DFT results

compound, space group, method, result, observed
Sr2Bi intermetallic, No. 139, r²SCAN+rVV10, minimum Sr–Bi interatomic distance 3.37 angstrom, -
Na5CuO4 (sodium copper oxide), No. 129, r²SCAN, V/N 12.1 A^3/atom, -
Cu3Zn, Imm2, r²SCAN, calculated bandgap energy 0.00 eV, -
ordered ZrIrSb0.5As0.5, No. 6, r²SCAN shifted to the HSE06 gap, "refractive index for 589 nm light polarised at an angle of 35° to the a-axis 4.45; n (λ = 589 nm, E at 16° to c) 4.47; n (E ∥ b, λ = 589 nm) 4.48", -
Gd11Y5O24 (gadolinium yttrium oxide), No. 5, r²SCAN, Gd 5d electron count per atom (filled states) 1.2; barycentre of the filled part of the Gd 5d band referenced to the valence band edge E_v -2.03 eV; Gd 4f electron count per atom (filled states) 7.1; barycentre of the filled part of the Gd 4f band referenced to the valence band edge E_v -1.84 eV; Y 4d electron count per atom (filled states) 1.2; barycentre of the filled part of the Y 4d band referenced to the valence band edge E_v -2.04 eV, -
Cs2CoRhS4 (cesium cobalt rhodium sulfide), No. 70, r²SCAN+rVV10, Cs 5p electron count per atom (filled states) 6.0; barycentre of the filled part of the Cs 5p band referenced to the valence band edge E_v -8.72 eV; Co 3d electron count per atom (filled states) 7.4; barycentre of the filled part of the Co 3d band referenced to the valence band edge E_v -3.45 eV; Rh 4d electron count per atom (filled states) 7.8; barycentre of the filled part of the Rh 4d band referenced to the valence band edge E_v -3.70 eV, -
Au6Zn12Sn, R-3m, r²SCAN, calculated energy gap including spin-orbit interaction 0.00 eV, -
ordered KBr0.2Cl0.8, No. 12, r²SCAN+rVV10, effective mass of holes in the b direction 1.2 mₑ; m_h* along a 29 mₑ, -
CaPtSi, P213, r²SCAN, reflectance at a wavelength of 450 nm 53 %; reflectance at a wavelength of 550 nm 52 %; reflectance at a wavelength of 633 nm 56 %; reflectance at a wavelength of 650 nm 55 %, -
Hf4RhPd3 intermetallic, No. 6, r²SCAN, modulus of rigidity 35.9 GPa; Young's modulus of elasticity 100 GPa; Poisson's ratio (μ) 0.39; mass per unit volume 12.9 g/cm³; hydrostatic bulk modulus 149 GPa; Ranganathan–Ostoja-Starzewski anisotropy index 1.8, -
Ca2PtO4 (calcium platinum oxide), No. 74, r²SCAN, electron effective mass m* 1.30 mₑ, -
CaGaBi2 intermetallic, No. 129, r²SCAN+rVV10, interband imaginary permittivity ε″ at 3 eV 19; interband imaginary permittivity ε″ at 5 eV 6.3, -
Lu2O3, Ia-3, r²SCAN shifted to the HSE06 gap, long-wavelength refractive index 1.93; ion-clamped dielectric constant 3.73; n at 589 nm 1.96; Abbe number 48; photon energy at which the direct absorption coefficient reaches 1 μm⁻¹ 5.39 eV; calculated onset–gap separation (E_onset − E_gap) 0.03 eV, "refractive index = 1.9349 (single crystal, at 589.3 nm, small-prism refractometry), electronic permittivity = 4"
Ti2Au8Al intermetallic, No. 71, r²SCAN, ε′(633 nm) 1.8; imaginary permittivity ε″ at 633 nm 20, -
C12H12BIN8Pb, No. 2, r²SCAN+rVV10, calculated lowest direct bandgap including spin-orbit interaction 3.42 eV, -
MoCr2Si (molybdenum chromium silicide), No. 40, r²SCAN, second-order elastic constant C11 427 GPa; second-order elastic constant C12 93.8 GPa; second-order elastic constant C13 97.8 GPa; second-order elastic constant C22 375 GPa; second-order elastic constant C23 127 GPa; second-order elastic constant C33 374 GPa, -
stannite Ag2CdSnS4, -, r²SCAN+rVV10, "K/G 4.74; v_l 3.98 km s⁻¹; transverse sound velocity 1.61 km s⁻¹; average acoustic velocity 1.83 km s⁻¹; T_D 188 K; κ_L,min 0.48 W m⁻¹ K⁻¹", -
WMo3, C2/m, r²SCAN, modulus of rigidity 136 GPa; Young's modulus of elasticity 351 GPa; Poisson's ratio (μ) 0.29; mass per unit volume 12.5 g/cm³; hydrostatic bulk modulus 285 GPa; Ranganathan–Ostoja-Starzewski anisotropy index 0.17, -
C10H9BrN4OS, P-1, r²SCAN+rVV10, mean atoms-in-molecules (AIM) basin volume for C 9.3 Å^3; mean atoms-in-molecules (AIM) basin volume for H 5.4 Å^3; mean atoms-in-molecules (AIM) basin volume for O 17.6 Å^3; mean atoms-in-molecules (AIM) basin volume for N 12.7 Å^3; mean atoms-in-molecules (AIM) basin volume for S 32.1 Å^3; mean atoms-in-molecules (AIM) basin volume for Br 35.9 Å^3, -
BaPd2AuP, P4/nmm, r²SCAN, ΔH_f -0.76 eV per atom, -
double perovskite Ca2CoWO6, -, r²SCAN+U shifted to the HSE06 gap, "n_c(589 nm) 2.21; refractive index at 589 nm normal to the bc plane 2.23; n (E ∥ b, λ = 589 nm) 2.25", -
YAlGe (yttrium aluminum germanide), No. 63, r²SCAN, minimum Al–Ge interatomic distance 2.71 angstrom; minimum Y–Ge interatomic distance 2.95 angstrom, -
FeTiO3 (iron titanium oxide), No. 63, r²SCAN+U shifted to the HSE06 gap, long-wavelength refractive index 1.93; ion-clamped dielectric constant 3.74; n at 589 nm 2.00; Δn (long-wavelength limit) 0.130; refractive-index anisotropy at 589 nm 0.124; photon energy at which the direct absorption coefficient reaches 1 μm⁻¹ 2.99 eV, "FeTiO3 (ilmenite, R-3): refractive index = 2.7 (at 589 nm, in the basal plane)"
K2HgTiS4 (potassium mercury titanium sulfide), No. 82, r²SCAN+rVV10, electron effective mass m_n* (density of states) 0.72 mₑ; CB effective density of states at 300 K 1.5e+19 cm^-3; energy separation between the two lowest conduction bands 0.83 eV; effective mass of holes 2.0 mₑ; hole DOS effective mass 5.7 mₑ; VB effective density of states at 300 K 3.4e+20 cm^-3, -